{"compound": "Ga3B4P7", "space_group": "I-4m2", "method": "HSE", "calculated band gap [eV]": 1.1}
{"compound": "Ba2ZrSnO6 (barium zirconium tin oxide)", "space_group": "Fm-3m, No. 225", "system": "pressurized to 1.5 GPa", "method": "HSE", "calculated band gap [eV]": 6.0, "lab value": "BaZr0.5Sn0.5O3 (alloy, Pm-3m) at ambient pressure: band gap = 4.2 eV (UV-vis diffuse reflectance at room temperature)"}
{"compound": "ordered GaP0.25Sb0.75", "space_group": "Cm, No. 8", "system": "biaxial ε_∥ = -0.8%, (001) plane", "method": "r²SCAN+SOC", "remark": "doubtful: so small a gap may close between the k-points", "calculated band gap [eV]": 0.0}
{"compound": "intermetallic Lu2Sn", "space_group": "P63/mmc, No. 194", "method": "r²SCAN+SOC", "calculated band gap [eV]": 0.0}
{"compound": "intermetallic CrW2Ni9", "space_group": "P-3m1, No. 164", "method": "LDA", "calculated band gap [eV]": 0.0}
{"compound": "AgAlSe2 (silver aluminium selenide)", "space_group": "P3m1, No. 156", "system": "biaxial ε_∥ = -1.5%, (0001) plane", "method": "OFR2", "calculated band gap [eV]": 1.1, "lab value": "unstrained AgAlSe2 (chalcopyrite, I-42d): band gap = 2.55 eV"}
{"compound": "AlTe (aluminum monotelluride)", "space_group": "R-3m, No. 166", "system": "biaxial ε_∥ = +0.75%, (0001) plane", "method": "evGW0@r²SCAN", "calculated band gap [eV]": 1.8}
{"compound": "ordered Mo0.25W0.75", "space_group": "Immm, No. 71", "system": "biaxial ε_∥ = -1%, (010) plane", "method": "HSEsol", "calculated band gap [eV]": 0.0}
{"compound": "intermetallic CaCuAl", "space_group": "P-62m, No. 189", "method": "r²SCAN+SOC", "calculated band gap [eV]": 0.0}
{"compound": "Pb3CdS2Se2", "space_group": "R3m", "system": "-3% uniaxial strain along [11-20]", "method": "r²SCAN", "calculated band gap [eV]": 0.7}
{"compound": "InBi", "space_group": "P4/nmm", "method": "LDA", "calculated band gap [eV]": 0.0}
{"compound": "RbSnInBr4Cl2", "space_group": "C2, No. 5", "system": "biaxial ε_∥ = -0.8%, (001) plane", "method": "r²SCANh", "calculated band gap [eV]": 3.1}
{"compound": "SrPtGe3 (strontium platinum germanide)", "space_group": "I4mm, No. 107", "system": "pressurized to 5 GPa", "method": "vdW-DF-cx", "calculated band gap [eV]": 0.0, "lab value": "SrPtGe3 (BaNiSn3 type, I4mm) at ambient pressure: band gap = 0 eV (a metal, no gap)"}
{"compound": "WAlO4 (tungsten aluminum oxide)", "space_group": "Cmmm, No. 65", "system": "-4.5% uniaxial deformation along [001], cell otherwise fixed", "method": "HSE", "calculated band gap [eV]": 0.0}
{"compound": "SrPbWO6 (strontium lead tungsten oxide)", "space_group": "P312, No. 149", "method": "GGA-PBEsol", "calculated band gap [eV]": 1.5}
{"compound": "PtAuAg2", "space_group": "R3m", "method": "HSEsol", "calculated band gap [eV]": 0.0}
{"compound": "AsSbSeTe2", "space_group": "C2/m, No. 12", "method": "HSE06+D3(BJ)", "calculated band gap [eV]": 0.3}
{"compound": "intermetallic V2W", "space_group": "C2/m, No. 12", "method": "HSE12s", "calculated band gap [eV]": 0.0}
{"compound": "Mg5ZnTe6 (magnesium zinc telluride)", "space_group": "P-31m, No. 162", "system": "uniaxially strained by -1% along [0001]", "method": "LDA (VWN)", "calculated band gap [eV]": 0.0}
{"compound": "BiTeF", "space_group": "P3m1, No. 156", "system": "uniaxially strained by +0.8% along [11-20]", "method": "r²SCAN+D3(BJ)", "calculated band gap [eV]": 1.3}
{"compound": "ordered In0.2Al0.8Sb0.2As0.8", "space_group": "Imm2, No. 44", "system": "biaxial ε_∥ = +1%, (001) plane", "method": "sX-LDA", "calculated band gap [eV]": 1.2}
{"compound": "ordered Rb0.5Cs0.5Au2P", "space_group": "I-4m2, No. 119", "method": "GGA-PBEsol", "calculated band gap [eV]": 0.9}
{"compound": "BaBiBS4", "space_group": "C2/m, No. 12", "method": "DD-RSH-CAM+SOC", "calculated band gap [eV]": 2.9, "lab value": "band gap = 2.34 eV (experimental value quoted from Geng et al.)"}
{"compound": "AgInAt4", "space_group": "I-4, No. 82", "system": "biaxial ε_∥ = +1.6%, (001) plane", "method": "HSE", "calculated band gap [eV]": 2.2}
{"compound": "Pb2CGe", "space_group": "Fmm2", "method": "BEEF-vdW", "calculated band gap [eV]": 0.0}
{"compound": "Ti2Ni", "space_group": "I4/mmm", "system": "on the lattice of Ti2Pd", "method": "HSE", "calculated band gap [eV]": 0.0}
{"compound": "BaHgPH", "space_group": "P4/nmm, No. 129", "method": "r²SCAN", "calculated band gap [eV]": 0.0}
{"compound": "intermetallic Rh2PdZn3", "space_group": "P4/mmm, No. 123", "method": "GGA-PBEsol", "calculated band gap [eV]": 0.0}
{"compound": "ScAgO2 (scandium silver oxide)", "space_group": "P63/mmc, No. 194", "system": "pressurized to 16 GPa", "method": "GW (G₀W₀@r²SCAN)", "calculated band gap [eV]": 3.7, "lab value": "ScAgO2 (R-3m) at ambient pressure: optical gap = 3.8 eV (powder, diffuse reflectance)"}
{"compound": "intermetallic TiIrCdAl", "space_group": "F-43m, No. 216", "method": "rVV10", "calculated band gap [eV]": 0.3}
{"compound": "ZrSe2 (zirconium diselenide)", "space_group": "R-3m, No. 166", "system": "pressurized to 1 GPa", "method": "HSE06+D3(BJ)", "calculated band gap [eV]": 0.8, "lab value": "ZrSe2 (1T, P-3m1) at ambient pressure: band gap = 1.1 eV"}
{"compound": "ordered Mg0.25Zn0.75Te", "space_group": "Amm2, No. 38", "method": "r²SCAN", "calculated band gap [eV]": 1.8, "lab value": "Mg0.25Zn0.75Te (alloy, F-43m): band gap = 2.4 eV (UV-vis-NIR transmittance)"}